DFT results

Y3SiF5 in P-62m, No. 189 by PET-MAD-S 1.6 (machine-learned potential) (remark: without LO-TO splitting) => highest-frequency Γ mode without LO–TO splitting 384 cm^-1
tetragonal TiBaO3 in P4mm, No. 99, +0.5% uniaxial deformation along [001] by MACE-MPA-0 (machine-learned potential) (remark: without LO-TO splitting) => highest-frequency Γ mode without LO–TO splitting 560 cm^-1; vs experiment: unstrained TiBaO3 (P4mm): highest zone-centre phonon = 519 cm⁻¹ (polycrystal, Raman)